Within r²SCAN+rVV10, La10OSe14 in I41/acd, no. 142 is found to have a lattice constant a of 15.925 Å and a lattice constant c of 21.052 Å. When La10OSe14 (I41/acd) is measured, a = 15.92, c = 21.065 Å (293 K, diffraction).
AlB2-type NbB2 in P6/mmm was studied in vdW-DF2, where its lattice constant a equals 3.108 Å and its lattice constant c equals 3.470 Å. When it is measured, a = 3.089, c = 3.303 Å (ε, hexagonal).
Within vdW-DF2, rhombohedral B4C is found to have a lattice constant a of 5.681 Å and a lattice constant c of 12.166 Å. Measurements on it find a = 5.6, c = 12.12 Å (rhombohedral boron carbide, hexagonal axes, X-ray diffraction).
Within vdW-DF3-opt2, B32 LiAl is found to have a lattice constant a of 6.330 Å. In the lab, it shows a = 6.37 Å (δ, cubic).
Within RPBE, rock-salt VN in Fm-3m, no. 225 is found to have a lattice constant a of 4.153 Å. In experiments on VN (Fm-3m), a = 4.139 Å (powder).
Within r²SCAN0, rock-salt NaI is found to have a lattice constant a of 6.454 Å. Experimentally, it has a = 6.46 Å (300 K).
KIn(TeO3)2 in Pnma, no. 62 was studied in PBEsol, where its lattice constant a equals 13.193 Å, its lattice constant b equals 5.863 Å and its lattice constant c equals 8.240 Å. In experiments on KIn(TeO3)2 (Pnma), a = 13.304, b = 5.834, c = 8.251 Å (298 K, diffraction, on the paper's own axes).
Within RPBE, HfAg in P4/nmm, no. 129 is found to have a lattice constant a of 3.471 Å and a lattice constant c of 6.743 Å.
Within rVV10, tetragonal Pt2Si is found to have a lattice constant a of 4.006 Å and a lattice constant c of 6.079 Å. Experiment gives it a = 3.948, c = 5.963 Å (diffraction).
Within BEEF-vdW, NaGe3P3 in Pmc21, no. 26 is found to have a lattice constant a of 3.675 Å, a lattice constant b of 8.469 Å and a lattice constant c of 10.564 Å. Measurements on NaGe3P3 (Pmc21) find a = 3.628, b = 8.407, c = 10.332 Å (93 K, diffraction, on the paper's own axes).
L21 Ni2NbAl was studied in r²SCAN0, where its lattice constant a equals 5.911 Å. In the lab, it shows a = 5.97 Å.
Tl3PS4 in Pnma was studied in PBE+D3 (remark: D3 may have made this false), where its lattice constant a equals 8.950 Å, its lattice constant b equals 11.142 Å and its lattice constant c equals 9.247 Å. In the lab, Tl3PS4 (Pnma) shows a = 8.733, b = 10.849, c = 8.959 Å (diffraction, on the paper's own axes).